Computed values

[r2SCAN+rVV10] orthorhombic BaErCuSe3 (#63), at 600 kelvin: median speed (heat carriers along the worst direction) = 1.5 km/s, median lifetime (heat carriers along the worst direction) = 9.4 ps
[r2SCAN meta-GGA] GdLu3S6 (P21/m): highest phonon frequency = 357 cm-1, highest longitudinal phonon frequency at gamma = 355 cm-1, mean phonon frequency = 187 cm-1, Debye temperature of the mean phonon frequency = 358 K, widest phonon gap = 16 cm-1, zero point energy = 34.7 meV/atom
[r2SCAN + SOC] Cu2MoTe4 (I-42m) (remark: The undoped crystal's own electrons and holes change the coefficient by 10 μV/K or more up to 10¹⁹ per cm³ at 600 K and up to 10²⁰ at 900 K, and the second set's often at heavier doping and lower temperature too. Those values hang on the gap, and on giving electrons and holes the same relaxation time. r2SCAN usually makes a gap too narrow. HSE06 gives these bands a gap of 0.71 eV): undoped Seebeck coefficient with scattering by density of states (300 K) = 575 μV/K, undoped Seebeck coefficient with scattering by density of states (600 K) = 335 μV/K, undoped Seebeck coefficient with scattering by density of states (900 K) = 244 μV/K
[r2SCAN+rVV10] tetragonal MgInGaTe4 (#82), at 600 kelvin: lattice thermal conductivity (a) = 1.6 W/(m K), lattice thermal conductivity (b) = 1.6 W/(m K), lattice thermal conductivity (c) = 1.6 W/(m K)
[r2SCAN meta-GGA] trigonal Cu2ScInO4 (#164): strongest infrared line = 378 cm-1, strongest infrared line's intensity = 1780 km/mol, total infrared intensity = 4734 km/mol, highest polar longitudinal frequency = 734 cm-1
[r2SCAN + SOC] triclinic BiTiNbO6 (#1), conduction-band electrons: highest power factor over relaxation time (300 K) = 8.4 ×10¹⁰ W/(m K² s), highest power factor over relaxation time (600 K) = 16 ×10¹⁰ W/(m K² s), highest power factor over relaxation time (900 K) = 18 ×10¹⁰ W/(m K² s)
[r2SCAN + SOC] trigonal MgZnSeS (#156), holes: highest power factor over relaxation time (300 K) = 5.4 ×10¹⁰ W/(m K² s), highest power factor over relaxation time (600 K) = 19 ×10¹⁰ W/(m K² s), highest power factor over relaxation time (900 K) = 35 ×10¹⁰ W/(m K² s)
[HSE06 + SOC] tetragonal HfGeO4 (#88), holes: Seebeck coefficient at 600 K (doping 1e+18 per cm³) = 834 μV/K, Seebeck coefficient at 600 K (doping 1e+19 per cm³) = 636 μV/K, Seebeck coefficient at 600 K (doping 1e+20 per cm³) = 438 μV/K, Seebeck coefficient at 600 K (doping 1e+21 per cm³) = 243 μV/K
[r2SCAN+rVV10] BiSbTe2S (R3m): mean phonon frequency (Bi) = 74 cm-1, mean phonon frequency (Sb) = 92 cm-1, mean phonon frequency (Te) = 97 cm-1, mean phonon frequency (S) = 159 cm-1
[r2SCAN+U] YCrO4 (I41/a) (remark: without LO-TO splitting): highest zone-center phonon = 832 cm-1 [observed: YCrO4 (I41/amd): highest zone-centre phonon = 863 cm⁻¹ (by Raman scattering, on a powder)]
[r2SCAN+rVV10 and r2SCAN] BaCa3S4 (P63/mmc): mean longitudinal polar phonon = 41 meV
[r2SCAN meta-GGA] tetragonal SiS2 (remark: signs depend on the cell's orientation): piezoelectric stress coefficient (e14) = 0.01 C/m², piezoelectric stress coefficient (e36) = 0.16 C/m²
[r2SCAN + SOC] cubic ErPdSb (#216), conduction-band electrons (remark: The undoped crystal's own electrons and holes change the coefficient by 10 μV/K or more up to 10¹⁸ per cm³ at 300 K, up to 10²⁰ at 600 K and up to 10²⁰ at 900 K, and the second set's often at heavier doping and lower temperature too. Those values, of which some even have their sign reversed, hang on the gap, and on giving electrons and holes the same relaxation time. In the DFT code and without spin-orbit coupling, HSE06 gives these bands a gap of 0.43 eV): highest power factor over relaxation time (300 K) = 22 ×10¹⁰ W/(m K² s), highest power factor over relaxation time (600 K) = 54 ×10¹⁰ W/(m K² s), highest power factor over relaxation time (900 K) = 90 ×10¹⁰ W/(m K² s)
[r2SCAN meta-GGA] SrMg2(PO4)2 (P-3): Frohlich mass (hole) = 7.6 m_e, Frohlich mass (electron) = 0.51 m_e
[r2SCAN meta-GGA] inverse spinel Mg2SnO4 (Imma): highest polar longitudinal frequency = 724 cm-1
[r2SCAN meta-GGA] CuPt-ordered Ga2AsP: rms displacement along one axis at 298 K (Ga) = 0.087 Å, rms displacement along one axis at 298 K (As) = 0.082 Å, rms displacement along one axis at 298 K (P) = 0.080 Å